When a (100) film of SiO2 (about 8 Å thick) is calculated with LDA, the calculated minimum direct energy gap is 4.477 eV.
We ran HSE06@PBE on W₂MoS₆ (Cm, no. 8) and found that its calculated minimum direct energy gap is 2.137 eV.
When the (110) surface of HgTe (F-43m) (9.4 Å film) is calculated with HSE06, the calculated minimum direct energy gap is 1.236 eV. Measurements on bulk HgTe (F-43m) find a band gap of 0 eV (a semimetal, at an unstated temperature).
We ran RPBE+D3(BJ) on a two-dimensional structure of 2H-SnS₂ (layer number N = 1) and found that its calculated minimum direct energy gap is 1.903 eV. In experiments on bulk SnS2 (P-3m1), the smallest direct gap is 2.88 eV (optical measurement).
When a (112̄0)-oriented surface of ZrSiC₂ (R3m, no. 160) (6.6 Å thin film) is calculated with HSE06, the calculated minimum direct energy gap is 1.619 eV.
When bridgmanite (MgSiO₃) (Pnma, no. 62) is calculated with HSE06@PBE, the calculated minimum direct energy gap is 8.180 eV. Experimentally, MgSiO3 (enstatite, Pbca) has a band gap of 8.8 eV (300 K, normal-incidence specular reflectance).
When the (100) surface of Mg3F2Br4 (I4/mmm) (7.8 Å film) is calculated with PBE, the calculated minimum direct energy gap is 3.867 eV.
When a two-dimensional structure of WMoSTe₃ (C2/m, no. 12) (layer number N = 1) is calculated with r2SCAN, the calculated minimum direct energy gap is 1.206 eV.